| Formula | Space group | Case | measured | Functional | Remark | Result |
|---|---|---|---|---|---|---|
| monoclinic In2Ga2GeO8 | C2/m | under biaxial strain of -2% in the (001) plane | - | r²SCAN | - | calculated smallest direct gap 2.401 eV |
| TiMoPtSi3 | Amm2 | +2.4% uniaxial strain along [001], other dimensions held | - | GGA-PBEsol | - | average distance from each atom to its closest neighbor 2.526 Å; minimum distance from Pt to its nearest neighbors 2.365 Å; largest Pt–ligand distance in the first coordination shell 2.365 Å |
| tetragonal NbV4Co5 | P4/mmm | - | - | r²SCAN | - | electronic DOS in a window of about ±0.2 eV centered on the Fermi energy 1.143 states/eV per atom |
| rhombohedral ordered ScAs0.5Sb0.5 | R-3m | under biaxial strain of +1.5% in the (10-10) plane | - | HSE | - | calculated VBM–CBM gap 0.00 eV |
| NbSiSe | P4/nmm | +0.8% biaxial strain in the (001) plane | - | LDA (VWN) | - | electronic DOS in a window of about ±0.2 eV centered on the Fermi energy 0.451 states/eV per atom |
| rhombohedral ordered Ca3Mo0.5W0.5O6 | R-3 | under uniaxial strain of +1% in the [11-20] direction | - | r²SCAN | doubtful | electron effective mass m* 4.50 m0 |
| hexagonal Hf2Cr2AlC3 | P6_3/mmc | - | - | GGA-PBEsol | - | crystal density 9.064 g cm⁻³; average distance from each atom to its closest neighbor 2.177 Å; unit cell dimension a 3.112 Å; c-axis length 22.90 Å; mean bond length between the Hf site and its 6 nearest neighbours 2.277 Å |
| hexagonal MgCdZnSe3 | P6_3mc | under 3 GPa | - | evGW0@r²SCAN | - | calculated VBM–CBM gap 2.60 eV |
| monoclinic GdSbO4 | P2/c | - | - | HSE12s | - | mean atomic volume 12.8 Å³/atom |
| BeZnTe2 | I-42d | - | - | MACE-MPA-0 (machine-learned potential) | - | bulk modulus K 56 GPa |
| tetragonal CuMoFe2Pt4 | P4/mmm | under biaxial strain of +1.5% in the (001) plane | - | PBEsol+DMFT | - | largest long-lived d-shell local moment in the paramagnetic state 2.667 μB; max. instantaneous d moment 2.868 μB |
| In2HgTe2 | P21/m | - | - | HSE | - | calculated VBM–CBM gap 0.00 eV |
| monoclinic AgHfNbC | P2/m | - | - | MACE-MPA-0 (machine-learned potential) | - | heat of formation -0.41 eV atom⁻¹ |
| tetragonal LaZnGa3 | I-4m2 | +3.6% shear deformation between [100] and [001] | - | PET-MAD-S 1.6 (machine-learned potential) | - | strain energy 3.485 meV/atom; tangential stress 1.534 GPa |
| VGa2 | P6222 | - | - | MACE-MPA-0 (machine-learned potential) | doubtful: the cell is unstable against strain in DFT | c44 24.03 GPa; polycrystalline Poisson's ratio ν (Hill average) 0.343; polycrystalline longitudinal sound velocity 5.083 km/s; transverse elastic wave velocity in the polycrystal 2.487 km/s; Debye temperature (elastic) 336.9 K |
| Sr2TiOsO6 | Fm-3m | - | - | HISS | - | calculated VBM–CBM gap 0.00 eV |
| tetragonal Be8CoIrAl2 | P-4m2 | under uniaxial strain of +1% in the [100] direction | - | r²SCAN | doubtful | electron effective mass m* 0.37 m0 |
| rhombohedral PbZnTe2 | R3m | - | - | PET-OMat-S+D3(BJ) (machine-learned potential) | - | lowest optical-branch frequency at the BZ center (negative for an imaginary mode) 21.88 cm⁻¹ |
| trigonal Cs2NaVI6 | P-3m1 | - | - | MS2 | doubtful: the run may have ended in a false, metastable or unconverged electronic or spin state | calculated VBM–CBM gap 0.00 eV |
| ScO2 | C2/m | +2.4% biaxial strain in the (001) plane | - | HSE | doubtful: the k-points may have missed a band edge, or a crossing of bands | electron effective mass m* 1.56 m0 |
| monoclinic C22H17N | C2 | under 3 GPa | - | LDA | - | calculated smallest direct gap 2.743 eV |
| orthorhombic FeCo2Ni2Pt | Amm2 | ordered Amm2 structure with 57% unlike-atom pairs | - | GGA-PBEsol | - | electronic DOS in a window of about ±0.4 eV centered on the Fermi energy 1.057 states/eV per atom; spin polarisation of the electronic states near the Fermi level -45.29 %; maximum local spin moment 2.679 μB; ΔE vs. Cm order -1.023 meV/atom |
| triclinic CaMgMo2N6 | P1 | biaxially strained by +2% in the (010) plane, cell otherwise fixed | - | vdW-DF | - | orientationally averaged effective hole mass (harmonic average) 1.093 m0 |
| rhombohedral Hf2NbMo3 | R-3m | - | - | r²SCAN | - | mean atomic volume 18.4 Å³/atom |
| hexagonal Eu4PdCuZn2 | P-6m2 | - | - | rVV10+SOC | - | maximum local spin moment 6.581 μB; largest magnitude of the atomic orbital moment μL 0.323 μB |
| orthorhombic Pb3SiSe | Imma | - | - | vdW-DF-C09 | - | heat of formation 0.14 eV atom⁻¹ |
| rhombohedral ordered Zr0.25Ti0.75Se2 | R-3m | - | - | rVV10 | - | c33 40.17 GPa; c44 2.92 GPa; polycrystalline Poisson's ratio ν (Hill average) 0.325 |
| Li2MgI4 | Imma | - | - | LDA | doubtful: it includes the strain energy of another functional's geometry | ΔE vs. Cmmm order 49.96 meV/atom |
| tetragonal Ni3Ag | I4/mmm | - | - | HSE12s | doubtful: the run may have ended in a false, metastable or unconverged electronic or spin state | electronic DOS in a window of about ±0.2 eV centered on the Fermi energy 0.341 states/eV per atom; spin polarisation of the electronic states near the Fermi level -39.39 %; maximum local spin moment 1.083 μB |
| rhombohedral Nb2Co3Mo | R-3m | - | - | r²SCAN | - | mean atomic volume 13.6 Å³/atom |
| hexagonal TiSe | P6_3/mmc | - | volume 17.06 Å³/atom (diffraction) | MACE-MPA-0 (machine-learned potential) | - | mean atomic volume 17.3 Å³/atom |
| rhombohedral In6GaN6Sb | R3m | - | - | GGA-PBEsol | - | mean atomic volume 16.9 Å³/atom |